Computed values

With PET-MAD-S 1.6 (machine-learned potential), we obtain for SnSi5Ge6 (C2) (-1% biaxial strain in the (010) plane) a lowest ω_opt(Γ) (< 0 if imaginary) of 77.48 cm-1.

Calculations on Y4AlGaN6 (Cm, monoclinic) with SevenNet-l3i5 (machine-learned potential) yield a lowest ω_opt(Γ) (< 0 if imaginary) of 85.22 cm-1.

Calculations on Co3Ag (Imm2, orthorhombic) with MACE-MPA-0 (machine-learned potential) yield a lowest ω_opt(Γ) (< 0 if imaginary) of 51.33 cm-1.

Calculations on w-BN (P63mc) (-3% uniaxial strain along [11-20]) with PBEsol yield a lowest ω_opt(Γ) (< 0 if imaginary) of 467.9 cm-1 and an average electronic part of the relative permittivity of 4.637. Experiment gives unstrained BN (F-43m) an electronic permittivity of 4.46.

With PBE, we obtain for Cu2ScAlO4 (P2/m, monoclinic) a lowest ω_opt(Γ) (< 0 if imaginary) of 62.84 cm-1 and an average electronic part of the relative permittivity of 5.820.

Calculations on AgAlO2 (P63/mmc, hexagonal) ((0001) plane strained biaxially by +1.5%) with PBEsol yield a lowest ω_opt(Γ) (< 0 if imaginary) of 48.93 cm-1, an average electronic part of the relative permittivity of 5.859, a zero-frequency electronic refractive index (directional average) of 2.421 and a signed birefringence (nε − nω) of -0.169.

Calculations on SnGeO4 (I-4m2, tetragonal) (ε_[001] = -1.2%, uniaxial) with PBE+D3(BJ) yield a lowest ω_opt(Γ) (< 0 if imaginary) of 126.7 cm-1.

With PBEsol, we obtain for LaYO3 (P3m1, trigonal) (+3% biaxial strain parallel to (0001), zero out-of-plane strain) a lowest ω_opt(Γ) (< 0 if imaginary) of 110.0 cm-1, an average electronic part of the relative permittivity of 4.685, a zero-frequency electronic refractive index (directional average) of 2.165 and a signed birefringence (nε − nω) of -0.025.

With MACE-MPA-0 (machine-learned potential), we obtain for PdPtSn2 (Pmn21, orthorhombic) a lowest ω_opt(Γ) (< 0 if imaginary) of 48.81 cm-1.

Calculations on Rb2WO4 (Fd-3m, cubic) with PET-OMat-S (machine-learned potential) yield a lowest ω_opt(Γ) (< 0 if imaginary) of 38.86 cm-1.

Calculations on MnFe2Pt3 (P2/m) with PET-OMat-S (machine-learned potential) yield a lowest ω_opt(Γ) (< 0 if imaginary) of 57.62 cm-1.

With PBE+D4, we obtain for Li2AuP (P63/mmc, hexagonal) a lowest ω_opt(Γ) (< 0 if imaginary) of 23.16 cm-1.

Calculations on CdHgZn2S4 (P3m1, trigonal) ((0001) plane strained biaxially by +2.4%) with Stillinger-Weber (force field) yield a lowest ω_opt(Γ) (< 0 if imaginary) of 47.48 cm-1.

Calculations on K2HgF4 (I4/mmm, tetragonal) with LDA yield a lowest ω_opt(Γ) (< 0 if imaginary) of -87.13 cm-1.

With PET-OMat-S (machine-learned potential), we obtain for MgCu2-type SrAl2 a lowest ω_opt(Γ) (< 0 if imaginary) of 128.3 cm-1.

With PET-MAD-S 1.6+D3(BJ) (machine-learned potential), we obtain for Al5N4As (I-4, tetragonal) a lowest ω_opt(Γ) (< 0 if imaginary) of 211.7 cm-1.

With PET-OMat-S (machine-learned potential), we obtain for WSiC2 (P63mc, hexagonal) ((0001) plane strained biaxially by +3%) a lowest ω_opt(Γ) (< 0 if imaginary) of 58.57 cm-1.

Calculations on Al2B4N3P3 (Amm2, orthorhombic) with PET-OMAD-S+D3(BJ) (machine-learned potential) yield a lowest ω_opt(Γ) (< 0 if imaginary) of -228.0 cm-1.

With LDA, we obtain for ZrPtGe (F-43m, cubic) a lowest ω_opt(Γ) (< 0 if imaginary) of 181.3 cm-1.

Calculations on β-Sn3N4 (P63/m) with PBEsol yield a lowest ω_opt(Γ) (< 0 if imaginary) of 35.50 cm-1.

Calculations on YCd3 (Fm-3m) with PBEsol yield a lowest ω_opt(Γ) (< 0 if imaginary) of 98.88 cm-1.

With r²SCAN, we obtain for ThRh2Si2 (I4/mmm, tetragonal) (+2.4% biaxial strain parallel to (100), zero out-of-plane strain) a lowest ω_opt(Γ) (< 0 if imaginary) of 100.0 cm-1.

Calculations on PbTiO2S (P4/mmm, tetragonal) with PBE yield a lowest ω_opt(Γ) (< 0 if imaginary) of -331.9 cm-1.

With PBE, we obtain for ScAlO3 perovskite (Pnma, orthorhombic) a lowest ω_opt(Γ) (< 0 if imaginary) of 141.0 cm-1, an average electronic part of the relative permittivity of 4.448 and a zero-frequency electronic refractive index (directional average) of 2.109.